Task: estimate the DFT-PBE result for BaZnAsF in P4/nmm.
Answer: shear modulus (VRH average) 23.67 GPa, E_Hill 61.17 GPa, elastic modulus C11 100.4 GPa, elastic modulus C12 23.16 GPa and elastic modulus C13 32.66 GPa

Task: estimate the PBE+U result for YIn2Cu3O6 in C2/m.
Answer: calculated bandgap 0.97 eV

Task: estimate the PBE+D3(BJ) result for AlIn2S2Te2 in #156 (at 1.5 GPa).
Answer: lattice parameter a 4.177 angstrom, lattice parameter c 12.27 angstrom, crystal density 5.159 g/cm3, average nearest-neighbour interatomic distance 2.606 angstrom, minimum first-shell coordination distance d_min of Te 2.713 angstrom and maximum first-shell Te–neighbour separation r_max 2.980 angstrom

In experiments on unstrained O2Ti (anatase, I41/amd), the electron mass is 1 m_e (smallest effective mass, slightly oxygen-deficient).
Q: What does DFT (LDA) give for O2Ti in #62 (-1.5% biaxial strain parallel to (001))?
A: The average electron effective mass is 1.83 m_e.

Task: estimate the DFT-PBE result for Ni3PtSi4 in #6.
Answer: atomic volume 13.0 Å³/atom

As measured, unstrained AgLa (Pm-3m) has a band gap of 0 eV (a metal, no gap).
Q: What does DFT-PBE give for CsCl-type AgLa in #221 (ε_biax = +2% in the (001) plane, all other strains zero)?
A: The calculated bandgap is 0.00 eV.

Q: What does r²SCANh give for AgAuK4P2 in #8?
A: The calculated bandgap is 1.74 eV.

Task: estimate the HSE06@PBE result for ordered Al0.5Ga0.5As in #115 (-1.6% biaxial strain parallel to (001)).
Answer: calculated bandgap 1.88 eV

Task: estimate the PET-OMat-S (machine-learned potential) result for ordered ZnS0.8Se0.2 in #119 (+2.4% biaxial strain parallel to (001)).
Answer: atomic volume 21.3 Å³/atom

Task: estimate the DFT-PBE result for CGeSi2 in #160.
Answer: atomic volume 15.5 Å³/atom

Q: What does DFT-PBE give for In4Ni5Sn3 in #107?
A: The lattice parameter a is 8.429 angstrom and the lattice parameter c is 6.194 angstrom.

Task: estimate the PET-OMAD-S (machine-learned potential) result for A15 Nb3Al in Pm-3n.
Answer: atomic volume 17.0 Å³/atom

When unstrained O3SrTi (Pm-3m) is measured, the volume is 11.91 Å³/atom (diffraction).
Q: What does DFT (LDA) give for O3SrTi in #160 (+2.25% biaxial strain parallel to (11-20))?
A: The atomic volume is 11.9 Å³/atom.

Q: What does DFT-PBE give for LiNaO6Ta2 in #146?
A: The bulk elastic modulus is 107 GPa.

Q: What does PBE+D3 give for rhombohedral Sb in #166 (-1% biaxial strain parallel to (0001))?
A: The E_strained − E_unstrained is 2.057 meV atom⁻¹ and the mean in-plane stress σ_∥ (positive = tensile) is -0.980 GPa.

Q: What does r²SCAN+rVV10 give for H2MnO2 in #164 (in the MgH2O2 lattice)?
A: The magnetization M is 1.00 Bohr magnetons per atom.

Q: What does GFN1-xTB (tight binding) give for hexagonal BN (uniaxially strained by +2.4% along [11-20])?
A: The E_strained − E_unstrained is 12.27 meV atom⁻¹ and the σ (uniaxial, tension positive) is 17.58 GPa.

Task: estimate the PET-OMAD-S (machine-learned potential) result for cubic perovskite CsGeI3.
Answer: bulk elastic modulus 19 GPa

Task: estimate the DFT-PBEsol result for Ba2HfNbO6 in P4/mmm.
Answer: density of states at the Fermi level 0.232 states/eV per atom, shear modulus (VRH average) 99.26 GPa, E_Hill 250.9 GPa, elastic modulus C11 354.7 GPa, elastic modulus C12 87.77 GPa and elastic modulus C13 92.12 GPa

Q: What does DFT-PBE give for CaO6PbTi2 in #99 (uniaxially strained by -0.75% along [110])?
A: The lattice parameter a is 5.361 angstrom, the lattice parameter c is 4.678 angstrom, the crystal density is 5.423 g/cm3, the average nearest-neighbour interatomic distance is 1.974 angstrom, the minimum first-shell coordination distance d_min of Pb is 2.485 angstrom and the maximum first-shell Pb–neighbour separation r_max is 2.797 angstrom.

Q: What does DFT (LDA) give for Cu3Ni3Sn2 in #6?
A: The formation enthalpy is -0.04 eV atom⁻¹.

Task: estimate the DFT-PBE result for C2CuHgO6 in #148.
Answer: crystal density 5.685 g/cm3, average nearest-neighbour interatomic distance 1.493 angstrom, lattice parameter a 4.890 angstrom, lattice parameter c 16.25 angstrom and mean Cu-site bond distance (CN = 6) 2.129 angstrom

Q: What does HSEsol give for vacancy-ordered double perovskite Cs2I6Sn (+0.75% biaxial strain parallel to (001))?
A: The calculated minimum direct band gap is 0.626 eV.

Task: estimate the PET-MAD-S 1.6 (machine-learned potential) result for Al3N7Sc3Y in #160 (+2.4% biaxial strain parallel to (0001)).
Answer: E_strained − E_unstrained 18.36 meV atom⁻¹ and mean in-plane stress σ_∥ (positive = tensile) 11.29 GPa

Q: What does DFT-r2SCAN give for Ba3ZrNb2O9 in P-3m1?
A: The atomic volume is 14.1 Å³/atom.

Q: What does DFT-PBE give for Mg6S7Zn in #166 (ε_biax = -2.25% in the (0001) plane, all other strains zero)?
A: The average nearest-neighbour interatomic distance is 2.563 angstrom, the minimum first-shell coordination distance d_min of S is 2.533 angstrom and the maximum first-shell S–neighbour separation r_max is 2.581 angstrom.

Q: What does DFT-PBEsol give for AsNaSe2 in #166?
A: The formation enthalpy is -0.52 eV atom⁻¹.

Q: What does DFT-PBE give for BaBi2Mg2 in #164 (+3% biaxial strain parallel to (0001))?
A: The lowest optical phonon frequency at Γ (imaginary shown as negative) is 47.11 cm-1.

Task: estimate the PET-OMat-S (machine-learned potential) result for Al3Ga3In2N8 in #6 (Pm ordering, 53% unlike pairs).
Answer: formation enthalpy -0.66 eV atom⁻¹

Measurements on unstrained H2O (ice, P63/mmc) find an optical gap of 7.4 eV (ultraviolet absorption edge).
Q: What does DFT-HSE06 give for H2O in #102 (uniaxially strained by +1.2% along [001])?
A: The calculated minimum direct band gap is 7.640 eV.

In the lab, MgTe (P63mc) shows a band gap of 3.49 eV (β, wurtzite, direct).
Q: What does BLYP give for wurtzite MgTe in #186?
A: The calculated minimum direct band gap is 2.289 eV.

Task: estimate the DFT-PBE result for AgLi3Mn14 in #8.
Answer: atomic volume 12.7 Å³/atom